Calculated properties

| Compound | Symmetry | Theory | Mean atomic volume [Å^3/atom] | observed |
|---|---|---|---|---|
| V2CrPd6 | Fmmm, orthorhombic | DFT (r2SCAN) | 15 | - |
| TiTaMo | P3m1, trigonal | DFT (r2SCAN) | 17 | - |
| PrMo2Si2C | P4/mmm | DFT (r2SCAN) | 16 | volume = 16.01 Å³/atom (295 K, diffraction) |
| Ni2Mn3Fe(PO4)6 | P1, triclinic | r2SCAN+U | 12 | - |
| RuPdP | F-43m, cubic | DFT (r2SCAN) | 14 | - |
| BaCoWO6 | C2, monoclinic | r2SCAN+U | 14 | - |
| RhF5 | C2/c | r2SCAN+rVV10 | 12 | RhF5 (P21/c): volume = 13.83 Å³/atom (diffraction) |
| CsTlB2Cl8 | R-3 | r2SCAN+rVV10 | 27 | - |
| BaSr2 | Immm, orthorhombic | DFT (r2SCAN) | 60 | - |
| La6SnGe2Te3 | C2/m, monoclinic | r2SCAN+rVV10 | 33 | - |
| Pd6Pt2Cu | C2/m, monoclinic | DFT (r2SCAN) | 15 | - |
| BaPd5Sb2 | Immm, orthorhombic | DFT (r2SCAN) | 21 | - |
| Li2MnV(PO4)2F2 | P-1, triclinic | r2SCAN+U | 11 | - |
| Mg3MnN3 | Cmcm, orthorhombic | DFT (r2SCAN) | 12 | - |
| CaPd7Au4 | P-1 | DFT (r2SCAN) | 16 | - |
| CePu2O6 | P-3m1, trigonal | r2SCAN+U | 13 | - |